Formula & Space group & Case & Functional & Remark & Result & measured \\
\hline
GeSiC2 & P63mc & - & DFT (r2SCAN) & - & theoretical smallest direct gap 4.084 eV & - \\
CoNiGeSi & Pmn21 & - & SevenNet-l3i5 (machine-learned potential) & - & shear modulus (Hill average) 46.08 GPa; Young's modulus (Hill average) 126.5 GPa & - \\
Sc2MnFeO6 & R3 & - & DFT-PBE & not the ground state & volume 10.9 Å³/atom & - \\
V4GaS8 & F-43m & - & SCAN & - & magnetic moment 0.38 μB/atom & saturation moment per atom = 0.062 μB \\
Cd2ZnCl6 & C2/m & - & PBE+D3(BJ) & - & density 3.886 g/cm³; mean distance to the nearest neighbour 2.524 Å; lattice constant a 6.513 Å; lattice constant b 11.29 Å; lattice constant c 6.234 Å; β of the conventional cell 110.3 ° & - \\
Mn2FeO6 & - & atomically thin sheet & DFT-PBE & not the ground state & theoretical band gap 0.00 eV & - \\
RbFeH4 & P4/mmm & - & DFT-PBEsol & not the ground state & density 3.661 g/cm³; mean distance to the nearest neighbour 1.811 Å; lattice constant a 3.419 Å; lattice constant c 5.638 Å; mean distance from the H site to its first shell of neighbours 1.665 Å & - \\
GaAlPSb & Pmm2 & - & rev-vdW-DF2 & - & bulk modulus 62 GPa & - \\
Ge2N2O & Cmc21 & - & MS2 & - & electron effective mass 0.31 m_e & - \\
RuGe2 & Cmce & -1% biaxial strain in the (001) plane & DFT-PBEsol & - & volume 15.9 Å³/atom & - \\
InSn4 & Ccce & - & vdW-DF-C09 & - & volume 28.5 Å³/atom & - \\
MnFe2Pd4Ni5 & Pmm2 & (100) plane strained biaxially by -1.2% & DFT-PBEsol & - & density of states within about 0.4 eV of the Fermi level 0.778 states/eV per atom; spin polarisation near the Fermi level -42.44 %; largest spin moment on one atom 3.651 μB; energy relative to the unstrained cell 3.028 meV/atom; mean in-plane stress, positive in tension -3.353 GPa & - \\
Hf4Sn2SiGeO16 & Pmmm & -1% [010] uniaxial strain & PET-OMat-S (machine-learned potential) & - & energy relative to the unstrained cell 1.185 meV/atom; uniaxial stress, positive in tension -3.208 GPa & - \\
sinoite (Si2N2O) & - & (010) plane strained biaxially by -3% & PET-OMat-S (machine-learned potential) & - & volume 11.6 Å³/atom & unstrained Si2N2O (Cmc21): volume = 11.76 Å³/atom (diffraction) \\
NiTa2 & Fm-3m & -1.6% [001] uniaxial strain & DFT-PBEsol & - & volume 16.9 Å³/atom & unstrained NiTa2 (I4/mcm): volume = 15.69 Å³/atom (diffraction) \\
Ta2O5 & Pmmn & (100) plane strained biaxially by +2% & DFT-PBE & - & longest distance from O to its first shell of neighbours 2.276 Å; strain normal to the (100) plane -1.481 % & - \\